Calculated properties

Formula  Symmetry  Case  Method  Result  measured
Al5P3As2  R3m  -  MACE-MPA-0 (machine-learned potential)  elastic stiffness coefficient c44 35.42 GPa  -
GeSn2ZnO4  P4/nmm  -  HSE06@PBE  theoretical electronic band gap 1.56 eV  -
rutile (TiO2)  -  +1.5% biaxial strain parallel to (001)  r²SCAN  V/N 10.6 Å^3/atom  unstrained TiO2 (P42/mnm): volume = 10.41 Å³/atom (diffraction)
Mn5C2  C2/c  +3% equibiaxial strain in (001), other strain components zero  PBEsol  average nearest-neighbor distance ⟨d_NN⟩ 1.983 Å; minimum distance from C to its nearest neighbors 1.974 Å; d_max from C to its first coordination shell 2.249 Å  -
Hf3SnO8  Immm  -  HSE06@PBE  theoretical electronic band gap 4.56 eV  -
AgKBrI  R3m  at p = 1.5 GPa  PBE  length of lattice vector a 4.501 Å; c-axis lattice parameter 21.61 Å; mass density 4.649 g/cc; average nearest-neighbor distance ⟨d_NN⟩ 3.050 Å  -
NaH4BO4  P21/c  at p = 0.5 GPa  PBE+D3(BJ)  directionally averaged hole effective mass (harmonic mean) 6.512 m_0  -
Zr2NS  R-3m  -  PBE  N(E) within ~0.2 eV of E_F 0.387 states/eV per atom; Fermi velocity averaged over the Fermi surface 5.673 10⁵ m/s  -
SnZnFe6  P2/m  -  PBE  mean bond length between the Sn site and its 14 nearest neighbours 2.834 Å  -
SnSiGe2  R-3m  -  MACE-MPA-0 (machine-learned potential)  V/N 25.2 Å^3/atom  -
Sn2Si3C4Ge  R3m  -  optB88-vdW  N(E) within ~0.2 eV of E_F 0.178 states/eV per atom  -
Al3Ga3Ni10  Pm  -  PBE  formation energy -0.47 eV per atom  -
cuprite Cu2O  -  -  PET-OMAD-S (machine-learned potential)  polycrystalline shear modulus in the Voigt-Reuss-Hill approximation 3.92 GPa; Hill Young's modulus E_H 11.63 GPa; elastic stiffness coefficient c11 124.9 GPa; elastic stiffness coefficient c12 124.3 GPa; elastic stiffness coefficient c44 11.72 GPa; Hill-averaged Poisson ratio 0.484  shear modulus = 10.35 GPa (Cu2O type, Hill average from single-crystal elastic constants, ultrasonic pulse), Young's modulus = 30.12 GPa, C11 = 126.1 GPa (cuprite, 293 K), C12 = 100.3 GPa (pulse-echo), C44 = 12.14 GPa (293 K, ultrasonic pulse echo), Poisson's ratio = 0.455 (Cu2O type, Hill average from single-crystal elastic constants, ultrasonic pulse)
HfFe2SrO6  R3  +1% biaxial strain parallel to (0001)  PBE  directionally averaged hole effective mass (harmonic mean) 3.127 m_0; largest local spin magnetic moment μ_spin 3.740 Bohr magnetons; ΔE vs. the undeformed cell 1.992 meV/atom; average in-plane normal stress (+ tensile, − compressive) 2.827 GPa  -
Li16Nb2N8O  R-3  +1.5% biaxial strain in the (11-20) plane  HSE06@PBE  theoretical lowest direct bandgap 4.653 eV  -
InGaAl2N4  Cm  -  PBE  mass density 5.037 g/cc; average nearest-neighbor distance ⟨d_NN⟩ 1.938 Å; length of lattice vector a 10.78 Å; cell parameter along the b axis 3.242 Å; c-axis lattice parameter 5.644 Å; angle β between the conventional lattice vectors a and c 100.1 deg  -